{"formula": "tetragonal Ti2NbSi2", "sg": "P4/mbm, No. 127", "xc": "AM05", "volume [Å³/atom]": 15}
{"formula": "tetragonal BaLu3", "sg": "P4/mmm, No. 123", "xc": "GGA-PBEsol", "volume [Å³/atom]": 32}
{"formula": "orthorhombic Ru3RhAl4", "sg": "Pmmm, No. 47", "xc": "OFR2", "volume [Å³/atom]": 13}
{"formula": "orthorhombic Ti5Sn", "sg": "Cmmm, No. 65", "xc": "r2SCAN+SOC", "volume [Å³/atom]": 18}
{"formula": "Ca3Cd6BiSb2", "sg": "C2/m", "xc": "PET-OMat-S (machine-learned potential)", "volume [Å³/atom]": 26}
{"formula": "tetragonal Rb2SeCl4IBr", "sg": "I4mm, No. 107", "xc": "GGA-PBEsol", "volume [Å³/atom]": 31}
{"formula": "tetragonal Hf2Mo2CN3", "sg": "P4/mmm, No. 123", "xc": "SevenNet-0 (machine-learned potential)", "volume [Å³/atom]": 11}
{"formula": "tetragonal SrMg2H6", "sg": "P4/mmm, No. 123", "case": "at 12 GPa", "xc": "r²SCAN", "volume [Å³/atom]": 10}
{"formula": "monoclinic ordered PbSi0.5Ge1.5", "sg": "Cm, No. 8", "case": "at 6 GPa", "xc": "HSE06", "volume [Å³/atom]": 25}
{"formula": "orthorhombic Fe5Pt", "sg": "Cmmm, No. 65", "xc": "HSE06", "volume [Å³/atom]": 13}
{"formula": "tetragonal Cr2NiPtN", "sg": "P4/mmm, No. 123", "xc": "GGA-PBEsol", "volume [Å³/atom]": 11}
{"formula": "cubic NiAg7", "sg": "Fm-3m, No. 225", "xc": "r²SCAN", "volume [Å³/atom]": 16}
{"formula": "SnSi3", "sg": "C2/m", "xc": "HSE06", "volume [Å³/atom]": 23}
{"formula": "tetragonal Ca2AuMg", "sg": "P4/mmm, No. 123", "xc": "r2SCAN+SOC", "volume [Å³/atom]": 26}
{"formula": "orthorhombic As2OS2", "sg": "Cmc21, No. 36", "xc": "HSE06+D3(BJ)", "volume [Å³/atom]": 19}
{"formula": "monoclinic BiSbSeTe2", "sg": "P2/m, No. 10", "case": "ε_[010] = +0.75%, uniaxial", "xc": "rVV10", "volume [Å³/atom]": 33}
{"formula": "trigonal CsRb2ScP2O8", "sg": "P-3m1, No. 164", "xc": "r²SCAN", "volume [Å³/atom]": 15}
{"formula": "CuAgGa2Br8", "sg": "C2", "case": "at 1.5 GPa", "xc": "LDA", "volume [Å³/atom]": 26}
{"formula": "tetragonal GdSc4", "sg": "I4/mmm, No. 139", "xc": "HISS", "remark": "doubtful", "volume [Å³/atom]": 27}
{"formula": "tetragonal PbMg4SeTe4", "sg": "I4/mmm, No. 139", "case": "at 4 GPa", "xc": "HSE06", "volume [Å³/atom]": 25}
{"formula": "SnF4", "sg": "I41md", "xc": "r²SCAN", "volume [Å³/atom]": 13, "experiment": "SnF4 (I4/mmm): volume 13.01 Å³/atom (diffraction)"}
{"formula": "orthorhombic titanium orthosilicate (TiSiO4)", "sg": "Cmmm, No. 65", "xc": "vdW-DF3-opt1", "volume [Å³/atom]": 9}
{"formula": "hexagonal Sc2N", "sg": "P63mc, No. 186", "xc": "GGA-PBEsol", "volume [Å³/atom]": 16}
{"formula": "tetragonal Ti2NbWAl2", "sg": "I4mm, No. 107", "xc": "MACE-MPA-0 (machine-learned potential)", "volume [Å³/atom]": 16}
{"formula": "NaCl-type cadmium selenide", "xc": "rMS-RPBEl", "volume [Å³/atom]": 23, "experiment": "CdSe (P63mc): volume 28.05 Å³/atom (diffraction)"}
{"formula": "orthorhombic silver aluminum sulfide (AgAlS2)", "sg": "Pna21, No. 33", "xc": "LDA", "volume [Å³/atom]": 20, "experiment": "AgAlS2 (P3m1): volume 18.14 Å³/atom (diffraction)"}
{"formula": "tetragonal ordered Ta1.5Nb0.5Cr", "sg": "P4/mmm, No. 123", "xc": "GGA-PBEsol", "volume [Å³/atom]": 15}
{"formula": "orthorhombic GeSi2", "sg": "Imm2, No. 44", "xc": "LDA", "volume [Å³/atom]": 20}
{"formula": "orthorhombic PbZn3Se2Te2", "sg": "Amm2, No. 38", "xc": "GGA-PBEsol", "volume [Å³/atom]": 27}
{"formula": "LaPd", "sg": "Cmcm", "xc": "PET-MAD-S 1.6 (machine-learned potential)", "volume [Å³/atom]": 25}
{"formula": "TaMoAs2", "sg": "Imm2", "case": "-2% biaxial strain in the (100) plane", "xc": "PET-OMAD-S (machine-learned potential)", "volume [Å³/atom]": 16}
{"formula": "monoclinic Cu2ZnIn2Se5", "sg": "Cm, No. 8", "xc": "HSE06", "volume [Å³/atom]": 25}